Computed values

formula & space group & system & method & remark & result & measured \\
\hline
IrEu$_3$C$_4$ & C2/m & - & r2SCAN+rVV10 & the magnetic order is undecided & maximum local moment m$_{max}$ 6.68 Bohr magnetons; magnetization 1.80 T; abs(P(E$_F$)) 32 %; ferromagnetic stabilization energy relative to the lowest competing magnetic order 3 meV per magnetic atom & - \\
(101) Cr$_2$Rb$_6$Se$_7$ surface & C2 & - & r2SCAN+rVV10 & may be polar & surface formation energy 0.29 J m⁻² & - \\
(101) Sc$_3$KO$_5$ surface & Pnma & - & r2SCAN+rVV10 & - & surface formation energy 1.01 J m⁻² & - \\
discandium carbide & Fd-3m & - & r2SCAN & - & modulus of elasticity in shear 56 GPa; E-modulus 140 GPa & - \\
La$_{32}$CTe$_{23}$ & I-4 & - & r2SCAN+rVV10 & - & net spin moment 0.00 μB/atom & - \\
Li10Lu10O19 & Imm2 & - & r2SCAN & - & atomic volume 12.2 Å3/atom & - \\
bridgmanite (magnesium metasilicate) & Pnma & - & r2SCAN & - & modulus of elasticity in shear 177 GPa; E-modulus 432 GPa & shear modulus 175 GPa (perovskite, 298 K); MgSiO3 (phase not stated): Young's modulus 90 GPa (ceramic) \\
Sc5N4 & R-3m & (10-17) surface & r2SCAN+rVV10 & - & surface formation energy 1.72 J m⁻² & - \\
HfGe$_7$Si$_4$Se$_{24}$ & P1 & - & r2SCAN+rVV10 & - & mass per unit volume 4.62 g/cm³; energy above the lowest-energy combination of other phases 44 meV per atom; E$_{coh}$ per atom 3.74 eV atom⁻¹ & - \\
TiTa2C2 & R-3m & (0001) surface & r2SCAN & - & surface formation energy 3.13 J m⁻² & - \\
RuZn$_2$La$_3$Sr$_3$O$_{12}$ & Cm & - & HSE06 & - & calculated E$_g$ 1.91 eV & - \\
NiSc$_2$Ge$_6$ & Cmmm & compare: mixture & PBEsol & - & GGA-PBEsol atomic volume 16.86 Å3/atom; E$_{form}$ at the PBEsol level -0.526 eV atom⁻¹ & - \\
monoclinic indium monoselenide & - & interstitial H & the study of a defect in HSE06 (with r2SCAN+rVV10's lattice and size correction) & - & donor ionisation energy E$_C$ − E$_D$ calculated with HSE06 0.48 eV; E$_A$ − E$_{VBM}$ of the defect (HSE06) 1.18 eV; HSE06 depth of the defect's deepest level from the nearer band edge 0.48 eV; H⁺ interstitial formation energy at the valence band edge with respect to gas-phase H$_2$ (HSE06 hybrid functional) 0.93 eV & - \\
FeRuIrGe & P21/m & - & r2SCAN & - & maximum local moment m$_{max}$ 3.30 Bohr magnetons; magnetization 0.00 T; abs(P(E$_F$)) 0.00 %; ferromagnetic stabilization energy relative to the lowest competing magnetic order -64 meV per magnetic atom & - \\
TlScO3 & Ibca & compare: mixture & PBEsol & - & GGA-PBEsol atomic volume 13.31 Å3/atom; E$_{form}$ at the PBEsol level -2.122 eV atom⁻¹ & - \\
diopside (CaMgSi2O6) & C2/c & (010) surface & r2SCAN+rVV10 & - & surface formation energy 1.30 J m⁻² & - \\
AlFeB & Cmcm & - & r2SCAN & - & modulus of elasticity in shear 108 GPa; E-modulus 269 GPa & - \\
CaY2C & R-3m & - & r2SCAN & - & net spin moment 0.00 μB/atom & - \\
Nb$_2$La$_3$N$_6$ & I4/mmm & no spin & r2SCAN & - & B$_0$ 165 GPa & - \\
Ruddlesden-Popper barium orthoplumbate & - & - & HSE06 & - & atomic volume 17.6 Å3/atom & volume 17.44 Å³/atom (diffraction) \\
AlZrTe3Cl & P-3m1 & - & r2SCAN+D4 & - & atomic volume 31.9 Å3/atom & - \\
(01-12) Mo$_4$Ti$_3$ surface & R-3m & - & r2SCAN & - & electron work function 3.51 eV & - \\
(001) AlKSi surface & P4/nmm & - & r2SCAN & - & r²SCAN adsorption energy E$_{ads}$ of molecularly adsorbed H$_2$O -0.63 eV & - \\
(121) Mg$_2$GeTe$_4$ surface & Pnma & - & r2SCAN+rVV10 & - & surface formation energy 0.42 J m⁻² & - \\
CdMgSe$_2$ & P-4m2 & - & r2SCAN & - & mass per unit volume 4.46 g/cm³; energy above the lowest-energy combination of other phases 4 meV per atom; E$_{coh}$ per atom 3.08 eV atom⁻¹ & - \\
bismuth oxide & Fd-3m & ion: O, by: vacancy, charge: -2, directions: 1 & a search for hops corrected in HSE06 (with a learned potential, which alone relaxed some or all structures) & - & migration barrier for O²⁻ by vacancies along the easiest path, by HSE06 0.29 eV & - \\
SrTeI$_6$ & R-3 & - & r2SCAN & - & B$_0$ 15 GPa & - \\
HfMgHo$_2$O$_6$ & P2$_1$/c & - & r2SCAN & - & modulus of elasticity in shear 84.3 GPa; E-modulus 216 GPa & - \\
W$_3$Ti$_2$N$_5$ & C2 & - & r2SCAN & - & modulus of elasticity in shear 261 GPa; E-modulus 634 GPa & - \\
W5Al2B4 & Immm & neutral Al vacancy & r2SCAN & - & vacancy-induced change in total magnetic moment 0.00 Bohr magnetons & - \\
Pt$_2$Ba$_3$O$_7$ & Cc & - & r2SCAN & the magnetic order is undecided & net spin moment 0.08 μB/atom & - \\
Li2Zn6Al15TaO32 & R-3m & - & r2SCAN & - & atomic volume 9.6 Å3/atom & - \\